Formula, Space group, Case, Method, Remark, Result, experiment
ZnB2O4, Pc, -, r2SCAN meta-GGA, -, atomic volume 8.4 Å³/atom, -
hexagonal MoTe2, -, -, DD-r2SCANH with spin-orbit coupling, -, calculated band-gap energy 1.16 eV, "band gap 1.0 eV (indirect, bulk)"
NiAl2SiO6, R3, -, r2SCAN+U, -, calculated band-gap energy 4.55 eV, -
CsKYTaO5, P4/n, -, r2SCAN meta-GGA, -, atomic volume 17.1 Å³/atom, -
LuHfAs2, P-4m2, no spin, r2SCAN meta-GGA, -, heat of formation -0.80 eV atom⁻¹, -
Cs2AgI2Cl4, I4/mmm, -, r2SCAN+rVV10, the magnetic order is undecided, net spin moment 0.11 μB per atom, -
Ba2ZnN2, I4/mmm, -, a fit to the RPA's screening (on r2SCAN's bands), -, reciprocal screening length 1.25 Å⁻¹, -
LaYOs4Si4, P4/nmm, -, r2SCAN meta-GGA, -, heat of formation -0.77 eV atom⁻¹, -
Mg3CoO4, Pm-3m, -, PBE+U, -, atomic volume 9.7 Å³/atom, -
MgCr3O6, R3, -, r2SCAN+rVV10, -, heat of formation -2.51 eV atom⁻¹, -
CsFeO2, I-42d, transition: Néel, "r2SCAN+U+rVV10 fit to orders, mean field", -, mean-field Néel temperature T_N from energy mapping 1377 K, -
Co3VO6, R3, -, r2SCAN+U, -, maximum local magnetic moment 2.54 μ_B; spontaneous magnetization 0.00 T; FM stabilisation energy against the most favourable competing order -10 meV per magnetic atom, -
Bi3InO6, R3, -, r2SCAN+U, -, net spin moment 0.00 μB per atom, -
SbAs, Imm2, -, r2SCAN+rVV10, -, atomic volume 25.6 Å³/atom, SbAs (R-3m): volume 25.35 Å³/atom (diffraction)
PdBi, P63/mmc, -, r2SCAN meta-GGA, -, density ρ 11.57 g cm⁻³; energy relative to the most stable decomposition products -75 meV atom⁻¹; cohesion energy 3.49 eV atom⁻¹; total DOS at the Fermi energy 0.42 per eV per atom, "density 11.88 g/cm³ (sobolevskite, X-ray density)"
Na2Si2S5, Cmcm, -, r2SCAN meta-GGA, -, density ρ 2.06 g cm⁻³; energy relative to the most stable decomposition products -17 meV atom⁻¹; cohesion energy 3.98 eV atom⁻¹, Na2Si2S5 (orthorhombic): density 2.09 g/cm³ (experimental density)
Li4Y3Si4, Immm, -, DFT (PBE), -, net spin moment 0.00 μB per atom, -
Sr2AuAs, Fm-3m, -, DFT (PBE), -, density ρ 6.62 g cm⁻³; cohesion energy 3.28 eV atom⁻¹, -
S7O, Cc, -, r2SCAN+D4, -, heat of formation -0.12 eV atom⁻¹, -
Co3Ni2Be4P, Cmmm, -, r2SCAN meta-GGA, -, atomic volume 8.9 Å³/atom, -
CrSbS3, Pnma, "double counting: following, kelvin: 600", "PBEsol+DMFT at 600 K, paramagnetic", -, calculated energy gap of the paramagnetic state from dynamical mean-field theory 1.2 eV; largest screened local moment along one axis from paramagnetic DMFT 3.1 μ_B; largest instantaneous local magnetic moment along one axis from DMFT 3.32 μ_B, CrSbS3 (Pnma): band gap 0.9 eV (resistivity against temperature)
Cs3Al7O12, R3m, -, r2SCAN meta-GGA, -, density ρ 4.09 g cm⁻³; cohesion energy 5.66 eV atom⁻¹, -
6H-RbMgH3, -, -, r2SCAN meta-GGA, -, high-frequency dielectric constant ε_∞ (r2SCAN) 3.29, -
Sc3Zr2Sn3, P63/mcm, -, r2SCAN meta-GGA, -, atomic volume 23.3 Å³/atom, -